PBEsol gives Ga1 In1 N2 (P3m1, #156) (uniaxial strain ε = -1.5% along [1-100]) a theoretical energy gap of 0.3 eV. Measurements on In0.5Ga0.5N (alloy, wurtzite, P63mc) find a band gap of 1.75 eV (film, 295 K, optical absorption).
PBEsol gives Fe (I4/mmm, #139) (uniaxial strain ε = +2.4% along [001]) a theoretical energy gap of 0.0 eV. When unstrained Fe (Im-3m) is measured, the band gap is 0 eV (a metal, no gap).
PBE predicts that Al1 In1 O3 (R3m, #160) (remark: doubtful) has a directionally averaged hole effective mass (harmonic mean) of 1.545 mₑ.
PW91 gives wurtzite AlN (P63mc) a mean atomic volume of 11 Å^3/atom. Experiment gives AlN (P63mc) a volume of 10.43 Å³/atom (diffraction).
MACE-MPA-0 (machine-learned potential) gives Na1 Sn3 (Pm-3m, #221) (uniaxial strain ε = +2.4% along [001]) a mean atomic volume of 27 Å^3/atom.
r²SCAN predicts that YScAl4N6 (Cm) (-1.5% biaxial strain in the (001) plane) has a directionally averaged hole effective mass (harmonic mean) of 0.534 mₑ, an E<sub>strain</sub> of 3.515 meV/atom and an average in-plane stress (σ<sub>xx</sub> + σ<sub>yy</sub>)/2 (tensile > 0) of -4.167 GPa.
HSE06@PBE gives corundum-type In<sub>2</sub>O<sub>3</sub> ((0001) in-plane biaxial strain of -1.6%) a theoretical direct band gap of 2.739 eV. Experimentally, unstrained In2O3 (cubic, Ia-3) has a band gap of 2.8 eV (direct).
PBE gives C2 Ga1 Nb1 (P3m1, #156) a density of states N(E) averaged over approximately E<sub>F</sub> ± 0.4 eV of 0.305 states/eV per atom.
PBE predicts that Mo1 Na2 O6 Sn1 (R-3, #148) has a theoretical direct band gap of 2.541 eV.
PBEsol predicts that Co1 Cu1 (P-6m2, #187) ((11-20) in-plane biaxial strain of -0.8%) has a lattice parameter along the a axis of 2.449 Å, a c-axis length of 4.136 Å, a ρ<sub>calc</sub> of 9.391 g/cc, a ⟨d<sub>NN</sub>⟩ of 2.449 Å, a minimum distance from Cu to its nearest neighbors of 2.449 Å and a longest center-to-vertex distance in the Cu coordination polyhedron of 2.513 Å.
PBE gives C1 Si7 (R3m, #160) a mean atomic volume of 18 Å^3/atom.
PBEsol+D3(BJ) gives a sheet of CdZnCl4 a CBM effective mass of 0.46 mₑ.